SnGeSi6 [Pmm2] was studied in DFT-PBEsol, where its V/N equals 21.9 A^3/atom. Within DFT-r2SCAN, Sc₂HfO₅ [#63] is found to have a V/N of 13.4 A^3/atom. GdVO4 [P4/nbm] was studied in MACE-MPA-0+D3(BJ) (machine-learned potential), where its V/N equals 12.2 A^3/atom. Experimentally, GdVO4 (I41/amd) has a volume of 13.63 Å³/atom (diffraction). Within SCAN, Ga₄NPAs₂ [#115] is found to have a V/N of 18.8 A^3/atom. LiFe2IO6 [R3] was studied in HISS, where its V/N equals 11.4 A^3/atom. Within HSE12, AgCuZnSiSe4 [I-4] (+0.5% biaxial strain in the (100) plane) is found to have a V/N of 23.0 A^3/atom. Within MACE-MPA-0 (machine-learned potential), AgAlS₂ [#33] is found to have a V/N of 21.9 A^3/atom. In the lab, AgAlS2 (P3m1) shows a volume of 18.14 Å³/atom (diffraction). Within r2SCAN+D3(BJ)-ATM, ordered Rb₀.₅Cs₀.₅Au₂P [#119] is found to have a V/N of 32.1 A^3/atom. Within DFT-PBEsol, V₂W₃CN₄ [#156] is found to have a V/N of 9.5 A^3/atom. Within EAM (force field), Ta₂Pd [#129] is found to have a V/N of 17.4 A^3/atom. Within DFT (LDA), PbO₂ [#141] ((100) biaxial strain, ε = +1.5%) is found to have a V/N of 15.4 A^3/atom. Measurements on unstrained PbO2 (P42/mnm) find a volume of 13.88 Å³/atom (diffraction). Au₆CdAg [#65] was studied in HSE12, where its V/N equals 17.8 A^3/atom. Within MACE-MPA-0 (machine-learned potential), Ti₂NbGe₂Si₄ [#21] is found to have a V/N of 14.8 A^3/atom. Within DFT-PBEsol, Ba2SrCa3As6 [R32] is found to have a V/N of 29.7 A^3/atom. Within SCAN+rVV10, RuIr₂ [#164] is found to have a V/N of 13.5 A^3/atom. Within r2SCAN+D3(BJ)-ATM, CdGa₄P₄Se [#160] is found to have a V/N of 21.4 A^3/atom. Within DFT-HSE06, Mn2InGe [P4/mmm] (remark: doubtful: it relaxed to a cell whose proportions differ from the given one's by over 8%) is found to have a V/N of 18.8 A^3/atom. Within r2SCAN+D3(BJ), Ti3AgGa2 [P4/mmm] is found to have a V/N of 15.5 A^3/atom. Within rVV10, Zr₄InSnN₂ [#187] is found to have a V/N of 17.8 A^3/atom. α-SnS [#62] (pressurized to 3 GPa) was studied in r2SCAN+rVV10, where its V/N equals 22.7 A^3/atom. In experiments on SnS (Pnma) at ambient pressure, the volume is 24.31 Å³/atom (diffraction). Within DFT-PBEsol, CdCN2 [R-3m] is found to have a V/N of 13.1 A^3/atom. As measured, CdCN2 (R-3m) has a volume of 13.10 Å³/atom (diffraction). NiGe [#141] was studied in DFT-PBEsol, where its V/N equals 12.6 A^3/atom. As measured, NiGe (Pnma) has a volume of 13.40 Å³/atom (diffraction). Within r2SCAN+rVV10, SrCr₂C₂ [#139] ((001) biaxial strain, ε = -1%) is found to have a V/N of 14.1 A^3/atom. Within DFT-HSE06, ordered CaHf₀.₅Zr₀.₅Sb₀.₅P₁.₅ [#6] (pressurized to 4 GPa) is found to have a V/N of 21.7 A^3/atom.